Within LDA, the (10-10) surface plane of wurtzite indium antimonide (4.0 Å slab) is found to have a VBM depth below vacuum of 5.0 eV. In experiments on InSb (F-43m), the ionisation energy is 4.8 eV (photoemission threshold).

The (110) surface plane of cubic boron arsenide (11.8 Å slab) was studied in HSE03, where its VBM depth below vacuum equals 5.5 eV.

Within LAK, the (001) surface plane of thenardite-type silver sulfate (15.3 Å slab) is found to have an electron affinity (EA) of 4.8 eV.

Antimony incorporated on the tellurium sublattice (site 4 of 6) in Zn3CdMg2Te6 (space group P3m1, #156) (4.17% Sb doping) was studied in GGA-PBEsol, where its a-axis length equals 4.405 Å, its lattice constant c equals 21.91 Å, its average distance from the dopant site to its 4 nearest neighbors equals 2.607 Å and its change in cell volume per atom equals -0.161 %.

A slab cut parallel to the (001) plane of FeCo (thickness ≈ 8 Å, indexed as {110} in the underlying cubic cell, Mn substituted for the outermost Fe) was studied in AM05, where its WF equals 4.6 eV.

Within GGA-PBEsol, Sr3AsBr3 (space group Pm-3m, #221) is found to have a formation energy of -1.9 eV per atom.

Within WC, the (11-20) surface plane of Ca2F3Cl (space group R3m, #160) (5.9 Å slab) (remark: doubtful: it includes the strain energy of another functional's geometry) is found to have a surface energy of 0.6 J/m2.

A free-standing 2D crystal of VHfSe4 (space group P2/m, #10) (1 monolayer) was studied in LDA (remark: doubtful: it includes the strain energy of another functional's geometry), where its formation energy equals -0.9 eV per atom.

A sheet of β-GaS (space group P63/mmc) (1 layer) was studied in HSE06, where its VBM depth below vacuum equals 6.9 eV. Measurements on GaS (P63/mmc) find an ionisation energy of 6.5 eV (ultraviolet photoemission in ultrahigh vacuum).

The (11-20) surface of WTi3C4 (space group R-3m) (7.6 Å film) was studied in GGA-PBE, where its WF equals 3.7 eV.

A free-standing 2D crystal of γ-indium sulfide (1 monolayer) was studied in PBE+D3(BJ), where its VBM depth below vacuum equals 6.9 eV.

Within LAK, a neutral hafnium vacancy defect in HZO (space group C2/m, #12) (36-atom supercell, elemental reference states) (remark: doubtful: it includes the strain energy of another functional's geometry) is found to have a formation enthalpy of 19.4 eV.

A free-standing 2D crystal of GaIn3Se3S (space group Pm, #6) (2-layer) was studied in HSE06@PBE, where its VBM depth below vacuum equals 6.1 eV.

Within GGA-PBEsol, a neutral antimony vacancy defect (next to 5 Co, 4 Fe and 2 W) in Co2FeWSb2 (space group Pmma, #51) (24-atom supercell, elemental reference states) is found to have a formation enthalpy of 0.0 eV.

Within GGA-PBEsol, the (11-20) surface plane of Al2PAs (space group P3m1, #156) (7.9 Å slab) is found to have a surface energy of 0.8 J/m2.

wurtzite AlN (space group P63mc) was studied in GGA-PBEsol (remark: doubtful: it includes the strain energy of another functional's geometry), where its formation energy equals -1.5 eV per atom. Experimentally, AlN (P63mc) has a formation enthalpy of -318 kJ/mol (hexagonal, 298 K).

A neutral aluminum vacancy defect in AlGa5As6 (space group P3m1, #156) (48-atom supercell) was studied in GGA-PBEsol, where its average outward breathing displacement of the defect's nearest neighbours equals -0.242 Å and its greatest distance moved by any host atom equals 0.345 Å.

Within PBE+D3(BJ), a sheet of ZrMoS4 (space group Pmmn) (2 layers) is found to have an average nearest-neighbor distance of 2.446 Å, a thickness excluding van der Waals radii of 9.156 Å and an average spacing between adjacent layers of 5.950 Å.

A neutral rhodium antisite on the sodium site in Rh3LiNa2O6 (space group C2/m, #12) (36-atom supercell) was studied in r2SCAN+D3(BJ), where its total spin magnetic moment of the cell equals 2 μ_B and its largest local magnetic moment (spin contribution) equals 1.373 μ_B.

The (110) surface plane of ZrHfN2 (space group P4/mmm, #123) (9.0 Å slab) was studied in GGA-PBEsol, where its average nearest-neighbor distance equals 2.199 Å, its film thickness (nucleus to nucleus) equals 6.942 Å and its separation of the closest pair of atoms equals 2.122 Å.

The (100) surface plane of CuBiSeO (space group P4/nmm, #129) (5.9 Å slab) was studied in GGA-PBE, where its surface energy equals 0.5 J/m2.

Within LDA, GaScO3 (space group R3c, #161) (remark: doubtful: it includes the strain energy of another functional's geometry) is found to have a formation energy of -3.0 eV per atom.

V4Li3NaO12 (space group C2, #5) was studied in GGA-PBEsol, where its average distance between Na and its 6 nearest neighbours equals 2.390 Å and its average distance between Li and its 6 nearest neighbours equals 2.318 Å.

Within GGA-PBEsol, the (110) surface plane of titanium orthosilicate (space group Imm2, #44) (4.9 Å slab) is found to have an average nearest-neighbor distance of 1.662 Å, a film thickness (nucleus to nucleus) of 4.543 Å and a separation of the closest pair of atoms of 1.545 Å.

Within GGA-PBE, the (311) surface of In (space group Fm-3m) (9.7 Å film) is found to have a WF of 3.9 eV. Experiment gives In (I4/mmm) a work function of 4.1 eV (approximate).

A neutral Mo vacancy in NbMoAl10 (space group R-3) (48-atom cell) was studied in r²SCAN, where its average outward breathing displacement of the defect's nearest neighbours equals 0.014 Å and its greatest distance moved by any host atom equals 0.101 Å.

The (11-20) surface of InScSe3 (space group P63/mmc) (8.6 Å film) was studied in rev-vdW-DF2, where its VBM depth below vacuum equals 5.4 eV.

The (001) surface plane of titanium nitride (12.7 Å slab) was studied in GGA-PBEsol, where its mean density of states in a window of roughly ±0.2 eV centred on EF equals 0.363 states/eV per atom.

Within GGA-PBE, zinc incorporated on the gallium sublattice in Al2GaInO6 (space group R3, #146) (1 in every 4 substituted) is found to have an a-axis length of 5.096 Å, a lattice constant c of 13.59 Å, an average distance from the dopant site to its 6 nearest neighbors of 2.121 Å and a change in cell volume per atom of 0.618 %.

rock-salt scandium nitride was studied in PET-OMat-S (machine-learned potential), where its formation energy equals -2.0 eV per atom. Experiment gives it a formation enthalpy of -284.5 kJ/mol (single crystal, 298 K).

The (001) surface of SnGe3 (space group C2/m) (7.2 Å film, hydrogen-capped) was studied in r²SCAN, where its VBM depth below vacuum equals 5.0 eV.

A free-standing 2D crystal of Bi2Cu3 (space group P-3m1, #164) (2-layer) was studied in PBEsol+D3 (remark: doubtful), where its mean density of states in a window of roughly ±0.2 eV centred on EF equals 0.393 states/eV per atom.